Simulation summary

| Formula | Space group | Case | Functional | Remark | Result | observed |
|---|---|---|---|---|---|---|
| B2 MgY | Pm-3m | - | TPSS | - | volume 27 Å³ per atom | volume 27.20 Å³/atom (diffraction) |
| cubic MgScIr4 | F-43m, no. 216 | - | AM05+U | - | density of states within about 0.2 eV of the Fermi level 0.902 states/eV per atom | - |
| TiMo2S8 | P-3m1 | at 2 GPa | HSE06+D3(BJ) | - | calculated band gap 0.4 eV | - |
| wurtzite CdO | P63mc | - | PET-OMat-S (machine-learned potential) | - | lowest optical phonon at the zone centre (negative if imaginary) 65.58 cm⁻¹ | - |
| tetragonal FePt4Zn | P4/mmm, no. 123 | ε_biax = -4.5% in the (001) plane, all other strains zero | LDA | - | net moment 0.5 μB per atom | - |
| orthorhombic Y6AgIn5 | Cmmm, no. 65 | - | PET-MAD-S 1.6 (machine-learned potential) | without LO-TO splitting | top optical phonon 171 cm⁻¹ | - |
| Cs2SiH6 | Fm-3m | -2% uniaxial strain along [001] | r2SCAN | doubtful | hole mass (harmonic mean over directions) 1.946 m_e | - |
| trigonal NbWS3Se | P3m1, no. 156 | - | rVV10 | - | bulk modulus 55 GPa | - |
| rhombohedral ordered MgIn1.5Ga0.5O4 | R-3m, no. 166 | - | SevenNet-0 (machine-learned potential) | - | elastic constant C44 48.13 GPa; Poisson's ratio (Hill average) 0.326; longitudinal speed of sound in a polycrystal 6.120 km/s; transverse speed of sound in a polycrystal 3.111 km/s; elastic Debye temperature 444.7 K | - |
| NpN | Fm-3m | - | HSE06 | doubtful | longitudinal speed of sound in a polycrystal 4.785 km/s; transverse speed of sound in a polycrystal 2.609 km/s; elastic Debye temperature 351.0 K | - |
| orthorhombic SmYCo | Immm, no. 71 | +1% isotropic strain within the (100) plane | PBEsol | doubtful | density of states within about 0.2 eV of the Fermi level 3.678 states/eV per atom; spin polarisation near the Fermi level 77.81 %; largest spin moment on one atom 5.545 μB; energy relative to the unstrained cell 0.834 meV/atom; mean in-plane stress, positive in tension 0.600 GPa | - |
| tetragonal ordered Au2Te0.5Se2.5 | I4/m, no. 87 | - | BEEF-vdW | doubtful | reflectance at 589 nm 72.31 %; extinction coefficient at 589 nm 4.505; refractive index at 193 nm 0.812 | - |
| monoclinic CaPdAgSn2 | C2, no. 5 | - | PBEsol | - | density of states within about 0.4 eV of the Fermi level 0.404 states/eV per atom; energy relative to the I-4m2 order -30.07 meV/atom | - |
| β-acetonitrile (C2H3N) | - | - | r2SCAN+D3(BJ) | - | volume 10 Å³ per atom | volume 10.74 Å³/atom (206 K, diffraction) |
| Mo5CoPd3Pt | Pmm2 | on the lattice of Cu5CoPd3Pt | r2SCAN | - | net moment 0.1 μB per atom | - |
| orthorhombic In3PAs2 | Immm, no. 71 | - | MACE-MPA-0 (machine-learned potential) | - | energy of formation 0.0 eV per atom | - |
| LaPtAlGe | Cmcm | - | PBEsol | - | volume 21 Å³ per atom | - |
| trigonal CoNi2CuSn4 | P3m1, no. 156 | - | PET-OMat-S (machine-learned potential) | - | shear modulus (Hill average) 37.41 GPa; Young's modulus (Hill average) 100.1 GPa; elastic constant C11 139.4 GPa; elastic constant C12 95.66 GPa; elastic constant C13 73.98 GPa; elastic constant C33 164.1 GPa | - |
| trigonal As2WTe3 | P-3m1, no. 164 | - | r2SCAN+rVV10 | - | density 8.020 g/cm³; mean distance to the nearest neighbour 2.810 Å; lattice constant a 3.849 Å; mean distance from the W site to its 3 nearest neighbours 2.609 Å | - |
| orthorhombic CsCrS2 | Immm, no. 71 | in the ferromagnetic phase | TM | - | net moment 0.2 μB per atom | - |
| orthorhombic Cu2GeSe3 | Fdd2, no. 43 | under an applied pressure of 6 GPa | PET-OMat-S (machine-learned potential) | - | volume 20 Å³ per atom | Cu2GeSe3 (Cc) at ambient pressure: volume 21.48 Å³/atom (293 K, diffraction) |
| rhombohedral ordered Ba2NBr0.5I0.5 | R-3m, no. 166 | - | MACE-MPA-0 (machine-learned potential) | - | bulk modulus 37 GPa | - |
| antiperovskite Sc3InN | Pm-3m, no. 221 | -1.2% isotropic strain within the (111) plane | r2SCAN | - | calculated band gap 0.0 eV | - |
| orthorhombic Ti4PtNiAl6 | Imm2, no. 44 | - | MACE-MPA-0 (machine-learned potential) | - | bulk modulus 139 GPa | - |
| monoclinic RuCu2O2F4 | C2/m, no. 12 | - | PBEsol | - | mean distance from the Cu site to its first shell of neighbours 1.772 Å | - |
| orthorhombic SrTiO3 | Imma, no. 74 | - | HSE06 | - | calculated band gap 3.4 eV | SrTiO3 (perovskite): band gap 3.2 eV (indirect, approximate) |
| orthorhombic Al2Se3 | Pna21, no. 33 | +0.8% uniaxial strain parallel to [100] | TPSSh | - | calculated smallest direct gap 1.828 eV | unstrained Al2Se3 (defect wurtzite, P63mc): band gap 3.1 eV (300 K) |
| triclinic C8H16N2O8S2 | P-1, no. 2 | under an applied pressure of 4 GPa | SevenNet-0+D3(BJ) (machine-learned potential) | doubtful: it relaxed to a cell whose proportions differ from the given one's by over 8% | volume 8 Å³ per atom | C8H16N2O8S2 (P-1) at ambient pressure: volume 9.32 Å³/atom (295 K, diffraction) |
| HfFe6Ge6-type LuMn6Sn6 | - | - | PBE | - | volume 18 Å³ per atom | - |
| orthorhombic Ga5Al2N7 | Imm2, no. 44 | 48% unlike-species pairs, Imm2 ordering | r2SCAN | - | volume 11 Å³ per atom | - |
| trigonal Zr3Pt2NiGe3 | P3m1, no. 156 | - | MS2 | - | calculated band gap 0.9 eV | - |
| ZnWO4 | P2/c | - | r2SCAN | - | volume 11 Å³ per atom | volume 11.03 Å³/atom (diffraction) |